compound & space group & case & functional & volume [Å³/atom] & experimental value \\
\hline
WNbSe3Te & P3m1 & +2% biaxial strain in the (0001) plane & rev-vdW-DF2 & 23.0 & - \\
fluorite-type NiSi$_2$ & - & - & GGA-PBE & 13.4 & volume = 13.17 Å³/atom (diffraction) \\
sodium antimonide NaSb$_2$ & #227 & - & GGA-PBEsol & 29.4 & - \\
titanium tantalum aluminum carbide TiTaAlC & #186 & - & GGA-PBE & 14.2 & - \\
NaCrWS4 & P2/m & - & PET-OMat-S (machine-learned potential) & 20.2 & - \\
ordered Ge$_{0.8}$Sn$_{0.2}$ & #12 & - & PET-OMAD-S (machine-learned potential) & 25.0 & - \\
cobalt phosphide CoP & #194 & - & PET-OMat-S (machine-learned potential) & 12.0 & CoP (Pnma): volume = 11.66 Å³/atom (diffraction) \\
hafnium tin selenide HfSnSe$_4$ & #115 & at 0.5 GPa & PET-OMat-S (machine-learned potential) & 25.4 & - \\
Ti2SiGe & P-6m2 & - & LDA & 16.5 & - \\
LiAgFeNi3O8 & R3m & - & PET-OMat-S (machine-learned potential) & 10.8 & - \\
palladium gold tin antimonide PdAuSn$_4$Sb$_4$ & #21 & +1.2% uniaxial strain along [010] & GGA-PBEsol & 24.8 & - \\
CsNaH2O2 & Pm & - & SevenNet-l3i5+D3(BJ) (machine-learned potential) & 18.0 & - \\
ordered In$_{0.75}$Ga$_{0.25}$P & #160 & +2% uniaxial strain along [0001] & GFN1-xTB (tight binding) & 25.5 & - \\
α-FeSi$_2$ & - & - & GGA-PBE & 12.6 & volume = 12.47 Å³/atom (diffraction) \\
zincblende CuBr & - & - & r²SCAN & 22.9 & volume = 23.03 Å³/atom (diffraction) \\
ordered W$_{0.5}$Mo$_{0.5}$Se$_2$ & #164 & - & rev-vdW-DF2 & 20.6 & - \\